Formula, Symmetry, Case, Functional, V/N [Å^3/atom], experiment
Be₂BO₃H, R3̄c, +1.5% biaxial strain in the (0001) plane, HSE06, 9.7, -
Ga₁₀Cu₃FeBa₂, Cm, at 7.5 GPa, PET-OMAD-S (machine-learned potential), 16.6, -
BiTaLi₆O₈, Fmm2, -1% uniaxial strain along [010], PET-OMat-S+D3(BJ) (machine-learned potential), 9.6, -
Al₄GaP₄As, I4̄, -, GFN1-xTB (tight binding), 21.6, -
Al₂Ir₂FeMnNb₂, P4̄m2, +1.5% biaxial strain in the (001) plane, MACE-MPA-0 (machine-learned potential), 14.5, -
CsKUBr6, F-43m, -, SevenNet-l3i5 (machine-learned potential), 40.3, -
CuAu₃, Pmmn, -1.6% biaxial strain in the (001) plane, PBEsol, 15.6, unstrained CuAu3 (Pm-3m): volume 15.76 Å³/atom (diffraction)
Nb₃ZrC₂P₂, P3m1, -, PBEsol, 13.8, -